Calculated properties

hybrid DFT (HSE06) run on CaMgTi₄O₈ (Amm2, No. 38) finished: atomic volume = 10.2 Å3/atom
TM run on TlPdF₃ (Pm3̄m, No. 221) finished: formation energy per atom = -1.50 eV per atom
WC run on Pt₅CuP (P4/mmm, No. 123) finished: calculated E_g = 0.00 eV
DFT-PBEsol run on RhNiAl (P3m1, No. 156) finished: atomic volume = 12.9 Å3/atom
DFT-PBEsol run on MgZrTe2 (P63/mmc) finished: c33 = 118.9 GPa, c44 = 50.66 GPa, polycrystalline Poisson's ratio ν (Hill average) = 0.278, longitudinal wave speed c_L in a polycrystal = 4.335 km s⁻¹, transverse sound velocity v_t of the polycrystalline aggregate = 2.402 km s⁻¹, θ_D^el = 273.8 K
DFT-PBEsol run on Ag₂CdZn₃Ga₂S₈ (P1, No. 1) finished: CBM effective mass = 0.15 mₑ
DFT-PBEsol run on Co₄Ag₃ (R3̄m, No. 166) finished: volumetric mass density = 10.02 g/cm3, mean nearest-neighbor separation = 2.491 Å, unit cell dimension a = 2.654 Å, unit-cell edge length c = 45.62 Å, average distance from the Ag site to its 12 nearest neighbors = 2.729 Å
PET-OMat-S (machine-learned potential) run on Sr3Fe2O4Br2 (I4/mmm), on the lattice of Sr3Fe2O4Cl2 finished: bulk modulus B = 77 GPa
SevenNet-l3i5 (machine-learned potential) run on Rb2LaBiS4 (P2/m) finished: formation energy per atom = -1.35 eV per atom
LAK run on Mg₃TiRh₄ (P4/mmm, No. 123), under uniaxial strain of +1.2% in the [001] direction finished: calculated E_g = 0.00 eV
PET-OMat-S (machine-learned potential) run on Ga₂CS (P4̄m2, No. 115) finished: shear modulus (VRH average) = 63.35 GPa, E_VRH = 156.4 GPa, c11 = 218.1 GPa, c12 = 17.55 GPa, c13 = 61.47 GPa, c33 = 166.2 GPa
DFT-PBEsol run on Pb₃Nb₂TiO₉ (P3̄m1, No. 164), same cell size and shape as Ba₃Nb₂TiO₉ finished: density of states within about 0.4 eV of the Fermi energy = 0.326 states/eV per atom, shear modulus (VRH average) = 52.23 GPa, E_VRH = 141.5 GPa, c11 = 229.3 GPa, c12 = 126.4 GPa, c13 = 136.0 GPa
MACE-MPA-0 (machine-learned potential) run on FePt₁₂In₃ (P4/mmm, No. 123) finished: lowest optical phonon frequency at Γ (imaginary shown as negative) = 39.67 cm-1
OFR2 run on PdSi₂ (Fm3̄m, No. 225) finished: formation energy per atom = -0.17 eV per atom
PET-OMat-S (machine-learned potential) run on Ta₃Pd (Cmmm, No. 65), under 12 GPa finished: atomic volume = 16.4 Å3/atom
DFT (LDA) run on Na₂MgH₄ (I4/mmm, No. 139) (remark: doubtful) finished: reciprocal of the direction-averaged inverse hole effective mass = 0.934 mₑ
DFT (r2SCAN) run on Hf₂NbB₆ (P6/mmm, No. 191) finished: unit cell dimension a = 5.406 Å, unit-cell edge length c = 3.426 Å, volumetric mass density = 9.861 g/cm3, mean nearest-neighbor separation = 2.026 Å
rMS-RPBEl run on CdHg₃S₄ (Fmm2, No. 42) (remark: doubtful: the gap is so narrow that the bands may be crossed or inverted) finished: calculated E_g = 0.11 eV
r²SCAN+D3(BJ) run on C34H22S4 (C2/m), at 1.5 GPa finished: reciprocal of the direction-averaged inverse hole effective mass = 0.913 mₑ
DFT (LDA) run on fluorine (F) (Fmmm, No. 69) finished: CBM effective mass = 0.96 mₑ
hybrid DFT (HSE06) run on CdZrN₂ (P3m1, No. 156), same cell size and shape as ZnZrN₂ finished: CBM effective mass = 0.43 mₑ
r²SCAN+rVV10 run on HgSnSeTe (P6₃mc, No. 186), under 1.5 GPa finished: relative volume change = -5.619 %
ωB97X run on Al₄SnGeTe₂ (I4̄, No. 82) finished: calculated smallest direct gap = 5.486 eV
DFT (r2SCAN) run on Ba2SrZr2PbO9 (P-3m1) finished: CBM effective mass = 0.65 mₑ
SevenNet-l3i5 (machine-learned potential) run on Ti₅Fe (C2/m, No. 12) (remark: without LO-TO splitting) finished: highest phonon wavenumber at q = 0 (without LO–TO splitting) = 265 cm-1
DFT-PBEsol run on CdRuNi₂C (P4/mmm, No. 123), under uniaxial strain of +3% in the [100] direction finished: atomic volume = 12.0 Å3/atom
hybrid DFT (HSE06) run on SrSiTaVO8 (P3) (remark: doubtful) finished: reciprocal of the direction-averaged inverse hole effective mass = 1.923 mₑ
rev-vdW-DF2 run on As₂PTe₃ (P3̄m1, No. 164) finished: formation energy per atom = 0.07 eV per atom
PBEsol+D3(BJ) run on C₈H₈OS₂ (P1̄, No. 2) (remark: doubtful: it includes the strain energy of another functional's geometry) finished: formation energy per atom = -0.13 eV per atom
DFT (r2SCAN) run on In₂Ga₂Al₃P₇ (R3m, No. 160) finished: reciprocal of the direction-averaged inverse hole effective mass = 0.335 mₑ
PET-OMat-S (machine-learned potential) run on barium fluoride (BaF₂) (P4/nmm, No. 129), under uniaxial strain of -0.5% in the [110] direction finished: atomic volume = 19.1 Å3/atom [measured: unstrained BaF2 (Fm-3m): volume = 19.86 Å³/atom (diffraction)]
DFT (r2SCAN) run on MgHg₂Te₃ (P3̄m1, No. 164) finished: formation energy per atom = -0.31 eV per atom